Simulation summary

compound; space group; system; theory; calculated VBM–CBM gap [eV]; experiment
magnesium cadmium zinc selenide Mg4CdZnSe6; P2/m; -; HSE06; 1.5; -
stannite Cu2HgSnS4; -; -2% uniaxial strain along [110]; vdW-DF; 0.0; unstrained Cu2HgSnS4 (I-42m): band gap 0.83 eV (powder, UV/Vis/NIR diffuse reflectance)
B4P2NSb; P-4m2; -; rev-vdW-DF2; 0.0; -
ZrTi2CuGa2; I4/mmm; -; HISS; 0.0; -
Cr-Zn compound Cr2Zn; I4/mmm; on the lattice of Cr2Al; HSE06; 0.0; -
CsAcTeSe; R3m; -; LDA; 1.9; -
indium zirconium fluoride In2ZrF6; P-3m1; -3.6% biaxial strain in the (0001) plane, other dimensions held; LDA; 3.0; -
Mg-Y-Sc-Pt compound MgYScPt2; F222; -; HSE06; 0.0; -
half-Heusler ZrNiGe; F-43m; -1.5% biaxial strain in the (001) plane; DD-RSH-CAM; 0.5; -
In2Al2PAs3; P-4m2; -; QSGW; 1.9; -
gallium selenide GaSe; C2/m; on the lattice of GaTe; HSE06+D3(BJ); 1.3; unstrained GaSe (P-6m2): band gap 2.0 eV (300 K)
Cd2Si2AsP3; C2; on the lattice of Cd2Ge2AsP3; GW (G0W0 from HSE06); 2.2; -